Simulation summary

Q: What does GGA-PBEsol give for KScO2 (I4_1/amd)?
A: The electron band mass is 0.79 m₀.

Task: estimate the MS2 result for BST50 (BaSrTi2O6) (P4/mmm).
Answer: electron band mass 0.61 m₀

Q: What does GGA-PBEsol give for BaMoS4 (I4_1/a) (-3% uniaxial strain along [001], other dimensions held) (remark: doubtful: the result may have an error that comes from the set-up or the analysis)?
A: The electron band mass is 1.46 m₀.

Task: estimate the GGA-PBEsol result for CsRbCl2 (P4/mmm).
Answer: electron band mass 0.38 m₀

Q: What does PBE+SOC give for half-Heusler TiPtGe (F-43m) (+1.6% biaxial strain in the (001) plane, other dimensions held) (remark: doubtful)?
A: The electron band mass is 0.53 m₀.

Task: estimate the r²SCAN result for a sheet of SnPtS4 (+3% uniaxial strain along a shortest lattice vector).
Answer: electron band mass 0.54 m₀

Q: What does r²SCAN give for SbTiNbO6 (P-1) (-0.5% biaxial strain in the (001) plane) (remark: doubtful)?
A: The electron band mass is 2.19 m₀.

Q: What does GGA-PBEsol give for InGa4P5 (R3m)?
A: The electron band mass is 0.10 m₀.

Task: estimate the GGA-PBEsol result for BaCaMg4Bi4 (P2/m).
Answer: electron band mass 0.04 m₀

Task: estimate the GGA-PBE result for lead metasilicate (PbSiO3) (R32) (on the lattice of PbGeO3).
Answer: electron band mass 0.39 m₀

Q: What does GGA-PBE give for MgCdTe2 (R3m) (+1.5% biaxial strain in the (0001) plane, other dimensions held)?
A: The electron band mass is 0.11 m₀.

Q: What does GGA-PBE give for Na5AgF6 (P2/m)?
A: The electron band mass is 0.70 m₀.

Task: estimate the r²SCAN result for BiGaO3 (C2/m).
Answer: electron band mass 0.55 m₀

Q: What does GGA-PBE give for zinc sulfide (ZnS) (P3m1) (+1.2% biaxial strain in the (0001) plane)?
A: The electron band mass is 0.17 m₀.
Experimentally, unstrained ZnS (F-43m) has an electron mass of 0.2 m_e (infrared cyclotron resonance in pulsed fields).

Q: What does revPBE give for Ag2YInSe4 (I-4)?
A: The electron band mass is 0.22 m₀.

Q: What does GGA-PBE give for Mg2TiSn3O10 (Cm) (+2.25% biaxial strain in the (001) plane)?
A: The electron band mass is 0.43 m₀.